DFT results

NdAlH6 (R-3m)
functional: SCAN+rVV10
density of electronic states g(E) within roughly 0.4 eV on either side of the Fermi level: 0.355 states/eV per atom
spin polarization near EF: 99.30 %
largest atomic spin magnetic moment: 2.652 μ_B

Ag2Au10Ca (P-1), Li on the Ag site, 1 out of 4
functional: r²SCAN+SOC
remark: doubtful: it includes the strain energy of another functional's geometry
substitution energy E_sub: -1.14 eV

Al5P3Sb2 (Imm2), neutral Al-on-P antisite defect (site 2 of 2), 50-site supercell
functional: r²SCAN
remark: doubtful: the moment doesn't fit the electron count, so bands are partly filled on this k-mesh
total magnetic moment per cell: 1.25 μ_B
largest atomic spin magnetic moment: 0.179 μ_B

Pt2FeW (I4/mmm)
functional: GGA-PBEsol
second-order elastic constant C12: 263.7 GPa
second-order elastic constant C13: 207.9 GPa
second-order elastic constant C33: 466.0 GPa
second-order elastic constant C44: 176.6 GPa
largest atomic spin magnetic moment: 2.198 μ_B
Poisson's ratio (Voigt–Reuss–Hill average): 0.289

MoTaV2S8 (Imm2)
functional: r²SCAN+D3(BJ)
computed energy band gap: 0.00 eV

SnPt2Se6 (P-31m), sheet, 1 layer
functional: HSEsol
electron affinity χ: 4.12 eV

B2 RuV (Pm-3m), Mo on the Ru site, 1 out of 16
functional: HSE
density of electronic states g(E) within roughly 0.4 eV on either side of the Fermi level: 0.730 states/eV per atom

InZnScMg (F-43m), Au on the Mg site, 1 out of 8
functional: MS0
density of electronic states g(E) within roughly 0.4 eV on either side of the Fermi level: 0.350 states/eV per atom

(1 0 0)-oriented Zn2CuMgSe4 surface (I-42m), 5.6 Å thick film
functional: r²SCAN
average distance from each atom to its closest neighbor: 2.387 Å
geometric slab thickness excluding atomic radii: 5.551 Å
shortest interatomic distance: 2.324 Å

PtMgSi (Pnma), Sb on the Si site, 1 out of 16
functional: r²SCAN
substitution energy E_sub: 0.80 eV

CrPt6In (P4/mmm), Pb substituting for In, 1 in 4
functional: r²SCAN
substitution energy E_sub: 1.42 eV

Ta8Ru (I4/mmm), (110) surface, 20.7 Å film
functional: r²SCAN+SOC
density of electronic states g(E) within roughly 0.2 eV on either side of the Fermi level: 0.942 states/eV per atom

RbBeI3 (C2/m), (001) surface, 12.0 Å film
functional: GGA-PBEsol
IP: 5.71 eV

MnFe3Co (Imm2), (010) surface, 3.5 Å film
functional: r²SCAN
remark: doubtful: the result may owe much to the strain of another method's geometry
net magnetization: 2.90 μ_B/atom

Zn3MgS4 (Cm), Al on the Zn site (site 1 of 3), 1 out of 12
functional: GGA-PBEsol
computed widest DOS gap near the Fermi level EF: 2.192 eV
computed E_gap (HOMO-LUMO): 0.000 eV
measured: Zn0.75Mg0.25S (alloy, P63mc): band gap 3.95 eV (film, 300 K, optical transmission)

ditin trioxide (Sn2O3) (C2/m), two-dimensional crystal, 1-layer
functional: DFT-LDA
IP: 5.52 eV

(0 1 0)-oriented Zn5S2SeTe2 surface (Cm), 8.1 Å thick film
functional: PET-MAD-S 1.6 (machine-learned potential)
surface energy: 0.37 J/m2

Cd5HgSeTe5 (P3m1), Sb substituting for Hg, 1 in 4
functional: r²SCAN
remark: doubtful
substitution energy E_sub: 1.66 eV

(1 1 0)-oriented GaInSb2 surface (Pmc21), 11.6 Å thick film
functional: HISS
remark: doubtful: it includes the strain energy of another functional's geometry
surface energy: 0.45 J/m2

ZrSnS2Se2 (P-3m1), Al substituting for Sn, 1 in 4
functional: vdW-DF-cx
remark: doubtful: it includes the strain energy of another functional's geometry
substitution energy E_sub: -0.93 eV

AuSrSi (P-3m1)
functional: vdW-DF3-opt2
density of electronic states g(E) within roughly 0.4 eV on either side of the Fermi level: 0.630 states/eV per atom

InMg2Ba6 (Fmmm)
functional: GGA-PBEsol
density of electronic states g(E) within roughly 0.2 eV on either side of the Fermi level: 1.034 states/eV per atom
GH: 9.26 GPa
modulus of elasticity (Hill average): 22.75 GPa
Poisson's ratio (Voigt–Reuss–Hill average): 0.228
longitudinal wave velocity of the polycrystalline aggregate: 2.560 km s⁻¹
shear sound speed (polycrystalline): 1.520 km s⁻¹

NiAuSn2 (Pmmn), (100) surface, 7.7 Å film
functional: DFT-LDA
remark: doubtful: it includes the strain energy of another functional's geometry
surface energy: 0.89 J/m2

GaIn7P7As (Pm), neutral In vacancy (site 6 of 7), 32-site supercell
functional: HSE
remark: doubtful: the run may have ended in a false, metastable or unconverged electronic or spin state
computed widest DOS gap near the Fermi level EF: 1.085 eV

(1 1 0)-oriented Al2IrV surface (Fm-3m), 4.3 Å thick film
functional: HLE17
remark: doubtful
work function φ: 5.09 eV

CeSnS4 (P4/mmm)
functional: GGA-PBEsol
density of electronic states g(E) within roughly 0.4 eV on either side of the Fermi level: 0.745 states/eV per atom

ScCoAl5 (P4/mmm), neutral Al-on-Sc antisite, 28-atom cell, from the pure elements
functional: GGA-PBEsol
E_form: 2.88 eV

Al2Cu2STe3 (C2)
functional: r²SCAN
length of lattice vector a: 12.92 Å
length of lattice vector b: 5.850 Å
cell length c: 5.859 Å
density: 4.981 g cm⁻³
average distance from each atom to its closest neighbor: 2.414 Å
angle between the a and c axes of the conventional cell: 116.2 degrees

Ni8LaCaSr2 (R3m)
functional: r²SCAN
density of electronic states g(E) within roughly 0.4 eV on either side of the Fermi level: 0.731 states/eV per atom
ΔH_mix relative to Ca3LaNi8 (R3m) and Sr3LaNi8 (R3m): 7.164 meV/atom

Mg4GaSn (P4/mmm)
functional: SevenNet-l3i5 (machine-learned potential)
ΔHf: -0.15 eV/atom

Cd3In2O6 (R3m), Pb substituting for In (5-fold site), 1 in 6
functional: r²SCAN
length of lattice vector a: 3.575 Å
cell length c: 45.31 Å
average of the 5 shortest interatomic distances from the doping site: 2.143 Å
relative change in volume per atom: 1.517 %

NiRhBa2 (R3m)
functional: PET-OMat-S (machine-learned potential)
remark: without LO-TO splitting
maximum zone-center phonon frequency (no LO-TO splitting): 189 cm-1